Simulation summary

When a (100) slab of orthorhombic EuFeO3 [Pnma, No. 62] (10.7 Å thick) is calculated with HSE (remark: not the ground state; doubtful: the result may owe much to the strain of another method's geometry), the net spin moment is 2.20 μ_B/atom.
We ran GGA-PBEsol on monoclinic Fe10SnPb [C2/m, No. 12] and found that its net spin moment is 1.80 μ_B/atom.
We ran HSE on a thin (10-10)-oriented layer of RuCoCu (≈9-Å-thick layer) and found that its net spin moment is 1.10 μ_B/atom.
When a (100) slab of orthorhombic MnFe3Co [Cmmm, No. 65] (7.9 Å thick) is calculated with GGA-PBEsol (remark: doubtful), the net spin moment is 1.76 μ_B/atom.
We ran GGA-PBEsol on a (110) slab of tetragonal Co3Pt5 [P4/mmm, No. 123] (9.5 Å thick) and found that its net spin moment is 0.96 μ_B/atom.
We ran LDA on rhombohedral CaCu3Si3GeO12 [R-3, No. 148] and found that its net spin moment is 0.15 μ_B/atom.
When the (100) surface of Fe2Pd3Ni [C2/m] (7.9 Å film) is calculated with BEEF-vdW, the net spin moment is 1.35 μ_B/atom.
We ran r²SCAN on triclinic ordered Ba2VSe2.5S1.5 [P1, No. 1] and found that its net spin moment is 0.14 μ_B/atom.
We ran HSE on a thin (0001)-oriented layer of CrAl3 (≈9 Å thick, Al → Zn substitution at the outermost Al sites) and found that its net spin moment is 0.95 μ_B/atom.
When tetragonal Ti3Au4 [I4/mmm, No. 139] is calculated with HSE, the net spin moment is 0.08 μ_B/atom.
When a thin (110)-oriented layer of MoIr (around 10 Å thick, {100} surface in the parent cubic setting, substitutional Co on the outermost Ir sites) is calculated with vdW-DF (remark: doubtful), the net spin moment is 0.12 μ_B/atom.
We ran r²SCAN on a (110) film of Cs2TlMnCl6 (about 8 Å thick (on the ordered crystal's own axes), with F for the outermost Cl) and found that its net spin moment is 0.40 μ_B/atom.
When Mn2MoWPt2Ni2 [Fmmm] is calculated with vdW-DF2 (remark: doubtful), the net spin moment is 0.25 μ_B/atom.
We ran LDA on a (110) slab of tetragonal Co2Pt2NiAl [P4mm, No. 99] (7.6 Å thick) and found that its net spin moment is 0.62 μ_B/atom.
When the (110) surface of WMo2Co2 [I4mm] (10.9 Å film) is calculated with HSE, the net spin moment is 0.54 μ_B/atom.
We ran MS1 on a (100) slab of tetragonal TiCrN [P4/nmm, No. 129] (5.9 Å thick) (remark: doubtful) and found that its net spin moment is 0.33 μ_B/atom.
We ran r2SCAN-L on cubic NaCrF6 [Fm-3m, No. 225] and found that its net spin moment is 0.12 μ_B/atom.
When cubic perovskite SrRuO3 is calculated with r2SCAN-L, the net spin moment is 0.41 μ_B/atom. In the lab, SrRuO3 (Pnma) shows a net moment of 0.324 μB/atom (roughly, extrapolated to 0 K, by SQUID magnetometry, on a single crystal).
When the (11-20) surface of Co3Zn [R-3m] (5.0 Å film) is calculated with GGA-PBEsol, the net spin moment is 1.24 μ_B/atom.
We ran GGA-PBEsol on monoclinic Mn5BeTe6 [Cm, No. 8] (remark: not the ground state) and found that its net spin moment is 2.05 μ_B/atom.
We ran LDA on a (001) slab of beta-FeB [Pnma, No. 62] (4.0 Å thick) and found that its net spin moment is 0.97 μ_B/atom.
We ran GGA-PBEsol on a (110) slab of LiTiSi2O6 pyroxene (12.6 Å thick) and found that its net spin moment is 0.10 μ_B/atom.
We ran r²SCAN on a (11-20) slab of trigonal CoAg [P3m1, No. 156] (4.0 Å thick) and found that its net spin moment is 0.97 μ_B/atom.
When a (101) slab of tetragonal EuRu2As2 [I4/mmm, No. 139] (11.6 Å thick) is calculated with HSE, the net spin moment is 1.53 μ_B/atom.
We ran HSE on a thin (010)-oriented layer of PtCoGe (approximately 9 Å thick, indexed in the ordered unit cell, with Ni on the outermost Co sites) and found that its net spin moment is 0.34 μ_B/atom.
When a (001) slab of orthorhombic Hf6Fe5Co [Immm, No. 71] (13.2 Å thick) is calculated with r²SCAN, the net spin moment is 0.30 μ_B/atom.
We ran TM on tetragonal FePt5 [P4/mmm, No. 123] and found that its net spin moment is 0.60 μ_B/atom.
We ran HSE on cubic HfZrRuCo [F-43m, No. 216] and found that its net spin moment is 0.28 μ_B/atom.
We ran r2SCAN+rVV10 on the (110) surface of Co2PtNi2 [I4/mmm] (7.3 Å film) and found that its net spin moment is 1.14 μ_B/atom.
When a (11-20) slab of hexagonal ZrCrAlC [P-6m2, No. 187] (6.1 Å thick) is calculated with r²SCAN, the net spin moment is 0.40 μ_B/atom.
When a thin (110)-oriented layer of Co3Pt2Al (approximately 8 Å in thickness, {110}-oriented in the parent tetragonal frame, manganese in place of the outermost aluminum) is calculated with r²SCAN, the net spin moment is 1.36 μ_B/atom.
When tetragonal Mn2Co4PdPtNi8 [I-42m, No. 121] is calculated with r2SCAN-L, the net spin moment is 1.19 μ_B/atom.